compound & space group & case & theory & result & observed \\
\hline
AuAgCuZn intermetallic & F$\bar{4}$3m, cubic & - & r²SCAN & V/N 14.9 A^3/atom & - \\
scheelite-type scandium orthovanadate & I4$_1$/a, tetragonal & (001) in-plane biaxial strain of +0.75% & PBEsol+U & V/N 10.5 A^3/atom & unstrained ScVO4 (I41/amd): volume 11.79 Å³/atom (296 K, diffraction) \\
Hg2SeTe & Pmc21 & - & GGA-PBEsol & calculated bandgap energy 0.00 eV & - \\
TiNbGaC & P-6m2 & - & LDA (VWN) & electronic DOS in a window of about ±0.2 eV centered on the Fermi energy 0.315 states/eV per atom & - \\